Calculated properties

r2SCAN meta-GGA predicts that orthorhombic AuLa2 in Immm has a volume of 33 Å^3/atom.

r2SCAN meta-GGA predicts that cubic Li3Zn in Pm-3m has a frequency of the lowest Γ-point optical mode (negative values denote imaginary frequencies) of 181.2 cm^-1.

DFT (PBEsol) gives PtCo4Pd in P2/m a total magnetic moment per atom of 1.2 μB per atom.

revPBE0 gives half-Heusler RuNbSb in F-43m a calculated minimum direct energy gap of 2.979 eV.

DFT-LDA gives Hf3VC4 in Pmmm (remark: doubtful: it includes the strain energy of another functional's geometry) an enthalpy of formation of -0.8 eV per atom.

Measurements on Zn0.5Cd0.5S0.5Se0.5 (wurtzite, P63mc) find a band gap of 2.45 eV (film, 300 K, optical transmission). HSE06 hybrid DFT predicts that monoclinic ordered Zn0.5Cd0.5S0.5Se0.5 in Cm (at 1.5 GPa) has a calculated minimum direct energy gap of 2.194 eV.

Experiment gives unstrained GeO2 (rutile, P42/mnm) a band gap of 4.68 eV. PBEsol+D3(BJ) gives tetragonal GeO2 (+1.6% uniaxial strain along [001], other dimensions held) a calculated energy band gap of 1.3 eV.

r2SCAN meta-GGA predicts that trigonal TlSrNaCl6 in P312 has an enthalpy of formation of -1.8 eV per atom.

HSE06 hybrid DFT predicts that Pb6SiO8 in F-43m has a calculated minimum direct energy gap of 3.478 eV and a median optical transition energy of 6.803 eV.

r2SCAN meta-GGA gives Cu2GaBTe4 in I-4 an enthalpy of formation of -0.1 eV per atom.

GFN1-xTB (tight binding) gives orthorhombic GeSiC in Imm2 a frequency of the lowest Γ-point optical mode (negative values denote imaginary frequencies) of 94.65 cm^-1.

DFT (PBEsol) predicts that BaMgSO in Cmcm has an effective mass of electrons of 0.49 mₑ.